Simulation summary

crystal, space group, method, conduction-band effective mass [m_e], measured
InAs, P42/mnm, r²SCAN+rVV10, 0.03, InAs (F-43m): electron mass 0.026 m_e
monoclinic C13H12F3NO2, P21, r²SCAN+rVV10, 3.80, -
rhombohedral ZnIn2SnF6, R-3, r²SCAN, 0.53, -
monoclinic InV3O9, C2/c, r²SCAN, 4.20, -
LaGdS3, Pnma, r²SCAN, 0.49, -
trigonal PbB2O3F2, P31m, r²SCAN, 1.10, -
monoclinic CsHg5Cl11, C2/m, r²SCAN+rVV10, 0.51, -
tetragonal NaLaCr2O8, I-4m2, r²SCAN, 1.40, -
orthorhombic KMoO2(AsO4), Pnma, r²SCAN, 3.00, -
Y3Al5S12, Ia-3d, r²SCAN, 0.68, -
YBiO4, C2/c, r²SCAN, 0.39, -
CuAlAt4, I-4, r²SCAN+rVV10, 0.22, -
monoclinic Mn2I3Cl, C2/m, r²SCAN+U+rVV10, 1.60, -
tetragonal Cu6TaVTe8, P-4m2, r²SCAN+rVV10, 1.40, -
tetragonal RbK2OI, P4/mmm, r²SCAN+rVV10, 0.36, -
orthorhombic Sr3(PO4)2, Cmce, r²SCAN, 0.51, -
cubic RbNiF3, -, r²SCAN+U, 2.70, -
monoclinic K3TiV2O8, C2/m, r²SCAN+U, 1.50, -
Zr2FePdSb2, I-42d, r²SCAN, 1.10, -
orthorhombic Ca2Al3O5(OH)3, Cmce, r²SCAN, 0.45, -
rhombohedral Cs4MgCl6, R-3c, r²SCAN+rVV10, 0.48, -
C14H18Br4GeN2, C2/m, r²SCAN+rVV10, 1.40, -
Li5BiS4, Immm, r²SCAN, 0.51, -
monoclinic K2B2Se7, C2/c, r²SCAN+rVV10, 0.71, -
monoclinic C12H20O4, P21, r²SCAN+rVV10, 2.20, -
monoclinic C17H15ClO2, P21, r²SCAN+rVV10, 7.00, -
triclinic C5H7BrO2Pd, P-1, r²SCAN+rVV10, 2.30, -
tetragonal K2PaSbO6, P4/mmm, r²SCAN, 1.20, -
monoclinic K(HF)2(AsF6), C2/m, r²SCAN, 1.10, -
Li2SrCoO4, I-42m, r²SCAN+U, 3.50, -
orthorhombic K2MnBr2Cl2, Immm, r²SCAN+U+rVV10, 0.95, -
monoclinic AuSbOS, P21, r²SCAN, 0.82, -